Crystal	Space group	Case	lab value	Theory	Remark	Result
monoclinic sodium monosilicide (NaSi)	C2/c	-	a = 12.154, b = 6.545, c = 11.132 Å (293 K, X-ray diffraction, on the paper's own axes)	PBEsol	-	cell length a 11.93 Å; unit-cell edge length b 6.403 Å; c 10.93 Å; mass density 1.831 g/cc; mean distance to the closest neighbouring atom 2.658 Å; ∠(a, c) of the conventional cell 117.3 deg
ZnSn5O6	-	2D sheet	-	PBEsol	-	mean distance to the closest neighbouring atom 2.125 Å; height difference Δz between the highest and lowest atoms 2.514 Å; cell length a 3.969 Å; unit-cell edge length b 10.93 Å; mean Zn-site bond distance (CN = 4) 1.994 Å
tetragonal Ni9Al2Ge	P4/mmm	biaxially strained by +2.25% in the (100) plane	-	LDA	-	maximum local spin moment 0.137 μ_B
rock salt aluminium nitride	-	(111)-plane biaxial strain: +2%, cell clamped out of plane	-	MACE-MPA-0 (machine-learned potential)	-	energy difference ΔE with respect to the unstrained lattice 13.27 meV/atom; half-trace of the in-plane stress tensor (compression negative) 12.11 GPa
Bi2Sc2SeS3Te2	-	sheet	-	PBE	-	electron affinity χ 5.13 eV
Ge2Si	C2/m	at 4 GPa	-	Tersoff (force field)	without LO-TO splitting	highest Γ-point phonon frequency 528 1/cm
trigonal Al3P2As	P3m1	at the lattice parameters of Ga3P2As	-	PBEsol	-	bulk modulus B0 87 GPa
hexagonal zinc monosulfide	-	-	-	Stillinger-Weber (force field)	-	lowest Γ-point phonon frequency excluding acoustic modes (imaginary reported as negative) 85.11 1/cm
rhombohedral CeB3C3	R3m	-	-	LDA	-	atomic volume 9.2 Å³/atom
hexagonal ZrTaNb2N4	P-6m2	-	-	PET-MAD-S 1.6 (machine-learned potential)	-	single-crystal elastic constant C44 170.6 GPa; Poisson's ratio (Voigt–Reuss–Hill average) 0.204; polycrystalline P-wave velocity 7.022 km s⁻¹; S-wave velocity of the polycrystalline material 4.283 km s⁻¹; Debye characteristic temperature from elastic data 633.7 K
1T-tantalum(IV) telluride	P-3m1	-	-	PBE+D3(BJ)	-	formation energy per atom -0.31 eV per atom
hexagonal yttrium diboride (YB2)	P6/mmm	at the lattice parameters of ScB2	-	r2SCAN	-	single-crystal elastic constant C13 202.7 GPa; single-crystal elastic constant C33 585.1 GPa; single-crystal elastic constant C44 281.2 GPa; Poisson's ratio (Voigt–Reuss–Hill average) 0.201; polycrystalline P-wave velocity 9.942 km s⁻¹; S-wave velocity of the polycrystalline material 6.082 km s⁻¹
cubic Hf3GeO8	P-43m	-	-	PBE	-	calculated VBM–CBM gap 4.32 eV
Hg3SeTe2	P3m1	-	-	Stillinger-Weber (force field)	-	G_VRH 15.52 GPa; Young's modulus (Voigt–Reuss–Hill average) 41.76 GPa; single-crystal elastic constant C11 67.94 GPa; single-crystal elastic constant C12 35.08 GPa; single-crystal elastic constant C13 32.35 GPa; single-crystal elastic constant C33 70.15 GPa
orthorhombic ZnGaAlO4	Imma	-	-	r²SCAN+rVV10	-	calculated VBM–CBM gap 3.85 eV
NaBr	P63/mmc	started as P-62m	NaBr (rocksalt, Fm-3m): bulk modulus 19.9 GPa (293 K)	PBE	-	bulk modulus B0 19 GPa
rhombohedral ordered ZnSe0.5Te0.5	R3m	biaxially strained by -2.4% in the (0001) plane	-	PBEsol	-	atomic volume 24.3 Å³/atom
tetragonal CoNi2Sn6	I4/mmm	biaxially strained by -1.6% in the (001) plane	-	TPSS	-	electronic density of states near the Fermi level (within about 0.2 eV) 0.375 states/eV per atom
trigonal RhNiCu	P3m1	-	-	SevenNet-0 (machine-learned potential)	-	formation energy per atom 0.05 eV per atom
monoclinic ZrWN	Cm	-	-	SCAN	doubtful: it includes the strain energy of another functional's geometry	formation energy per atom -0.81 eV per atom
CuV2S4	Fd-3m	at 4.5 GPa	-	HSEsol	-	net spin moment 0.43 Bohr magnetons per atom
trigonal ZrNb2N3	P-3m1	at the lattice parameters of TiNb2N3	-	r2SCAN	-	electronic density of states near the Fermi level (within about 0.2 eV) 0.373 states/eV per atom
cubic MnIn2O4	Fd-3m	-	-	r2SCAN	-	calculated Eg (direct) 0.952 eV
VTi2C2N	P-3m1	on the lattice of HfTi2C2N	-	PBEsol	-	ρ0 × λ (∥ c) 25.46 10⁻¹⁶ Ω m²